Calculated properties

compound; space group; system; method; remark; result; experimental value
Ti2Ga; Cmcm, No. 63; -; PET-MAD-S 1.6 (machine-learned potential); -; lowest zone-center optical phonon frequency (negative if imaginary) 101.8 1/cm; -
B5PAsSb3; R3m, No. 160; -; DFT (r2SCAN); -; V/N 15.9 A^3/atom; -
KSbO2; C2/c; -; TPSS; doubtful: it includes the strain energy of another functional's geometry; E_form -1.58 eV per atom; -
TiMo2Si2C5; R3m, No. 160; -2% (0001) biaxial strain; hybrid DFT (HSE06); -; V/N 11.3 A^3/atom; -
Cu3Al; R-3m, No. 166; -; DFT (r2SCAN); -; "density 7.309 g/cc; mean nearest-neighbour distance 2.539 Å; lattice parameter a 2.645 Å; unit cell dimension c 24.48 Å; mean distance between the copper site and the 12 closest atoms 2.593 Å"; -
K6O2Se; P-31m, No. 162; -; DFT (r2SCAN); -; computed VBM–CBM gap 1.15 eV; -
lithium aluminum disulfide; P-4m2, No. 115; -; PET-MAD-S 1.6+D3(BJ) (machine-learned potential); -; V/N 19.2 A^3/atom; -
Mo2Al; Fmmm, No. 69; -; hybrid DFT (HSE06); -; "density of states within about 0.2 eV of the Fermi energy 0.465 states/eV per atom; average electron speed at the Fermi level 6.606 10⁵ m/s"; -
Nb2VB4; Immm, No. 71; -; PET-OMAD-S (machine-learned potential); -; E_form -0.80 eV per atom; -
Mg2Cd4SeSTe4; Cm; -; optB86b-vdW; doubtful: it includes the strain energy of another functional's geometry; energy of mixing ΔE_mix (reference states: MgCd2STe2 and MgCd2SeTe2, both in space group P3m1) -0.837 meV atom⁻¹; -
HfZrCu; P4/nmm, No. 129; -; hybrid DFT (HSE06); -; computed VBM–CBM gap 0.00 eV; -
TiAgAl; Immm; -; PET-OMAD-S (machine-learned potential); -; lowest zone-center optical phonon frequency (negative if imaginary) 63.74 1/cm; -
Y2CuGe; Amm2, No. 38; -; DFT (PBEsol); -; lowest zone-center optical phonon frequency (negative if imaginary) 109.7 1/cm; -
BiSbV2O8; P2; -; DFT (r2SCAN); -; "shortest bond length from V to its first coordination sphere 1.672 Å; maximum first-shell V–neighbour separation r_max 1.756 Å"; -
PtNiCoAl3; P4mm, No. 99; -; MACE-MPA-0 (machine-learned potential); -; bulk modulus K 188 GPa; -
Nb2MoZn; P4/mmm, No. 123; uniaxial strain ∥ [110]: -2.25%; BEEF-vdW; -; "density of states within about 0.2 eV of the Fermi energy 0.503 states/eV per atom; strain energy 5.436 meV atom⁻¹; applied uniaxial stress (σ > 0 for tension) -4.612 GPa"; -
Sb2S2Se; R-3m, No. 166; under biaxial strain of -2.25% in the (0001) plane, other dimensions fixed; optB86b-vdW; doubtful; strain energy 10.29 meV atom⁻¹; -
NbRu3Al2; Cmmm; -; PET-OMat-S (machine-learned potential); -; E_form -0.61 eV per atom; -
AcAg2BSe3S; P1, No. 1; -; hybrid DFT (HSE06); -; computed direct gap E_g,dir 1.176 eV; -
ordered Ta0.75Nb0.25AsSe; Pm, No. 6; -; BLYP; -; density of states within about 0.4 eV of the Fermi energy 0.549 states/eV per atom; -
CaRhCoP2; I-4m2, No. 119; +3% shear, axes [110] and [001]; hybrid DFT (HSE06); -; computed VBM–CBM gap 0.00 eV; -
Mg2HgN2; C2/m; -; SevenNet-l3i5 (machine-learned potential); without LO-TO splitting; highest phonon wavenumber at q = 0 (without LO–TO splitting) 616 1/cm; -
silicon(IV) selenide; Ibam, No. 72; -; HSE06+D3; -; V/N 30.0 A^3/atom; volume 28.28 Å³/atom (diffraction)
Cs2H2S; C2/c; -; mTASK; doubtful; directional harmonic mean hole mass ⟨1/m_h*⟩⁻¹ 2.835 m0; -